First-principles data

[DFT-LDA] CuAu-type In0.5Ga0.5As, [110] axis strained uniaxially by +2% (remark: doubtful: it includes the strain energy of another functional's geometry): strain energy = 3.664 meV atom⁻¹
[PET-OMat-S (machine-learned potential)] V3C2F (P-4m2, no. 115), (001) plane strained biaxially by +1.2%: volume per atom = 11.2 Å^3/atom
[GGA-PBEsol] Mo2WN3 (Cm, no. 8): DOS within ~0.4 eV of E_F = 0.452 states/eV per atom, total energy with respect to the C2/m configuration with 33% unlike-atom pairs = -0.335 meV atom⁻¹
[PBE+D3(BJ)] MgCd2ZnSe4 (Pm): E − E(Amm2 ordering) = 5.103 meV atom⁻¹
[r²SCAN] orthorhombic PbBaO3, [100] axis strained uniaxially by -0.5%: strain energy = 0.275 meV atom⁻¹, uniaxial tensile stress (negative in compression) = -0.858 GPa
[GGA-PBE] fcc Ru: volume per atom = 13.8 Å^3/atom [lab value: Ru (P63/mmc): volume = 13.55 Å³/atom (diffraction)]
[GGA-PBEsol] cubic perovskite ZrBaO3, optimized at 8 GPa from an Amm2 starting geometry: relative enthalpy ΔH vs. the Pm-3m polymorph = 0.00 meV atom⁻¹
[MACE-MPA-0 (machine-learned potential)] Zn6S2Se3Te (P3m1, no. 156): volume per atom = 23.5 Å^3/atom
[SevenNet-0 (machine-learned potential)] AlBe (P-6m2, no. 187), external pressure of 4 GPa: volume per atom = 12.4 Å^3/atom
[r²SCAN] Nb3Zr2N5 (R-3m, no. 166), external pressure of 20 GPa: volume per atom = 10.6 Å^3/atom
[GGA-PBEsol] Ni5Co2 (Immm, no. 71): a = 2.441 Å, lattice parameter b = 3.468 Å, length of lattice vector c = 17.14 Å, calculated density = 9.415 g/cm^3, mean nearest-neighbor separation = 2.433 Å, shortest Ni–neighbor distance in the first coordination shell = 2.428 Å
[HSE06@PBE] ordered Ge0.25Si0.75O2 (P321, no. 150), P321-type order, 50% pairs of dissimilar atoms: theoretical bandgap energy = 6.71 eV
[GGA-PBEsol] NbP (I4_1md, no. 109), (001) plane strained biaxially by -1%: strain energy = 3.533 meV atom⁻¹, mean in-plane stress σ_∥ (positive = tensile) = -3.773 GPa
[vdW-DF] Sn2Si3Ge5 (I-4m2): theoretical bandgap energy = 0.00 eV
[GGA-PBE] MoW2Ge3Si3 (Cm, no. 8), +1.5% strain along the [001] axis, no transverse cell relaxation: theoretical bandgap energy = 0.00 eV
[GGA-PBE] Fe2RhNi (P4/mmm): largest atomic spin magnetic moment = 3.159 μ_B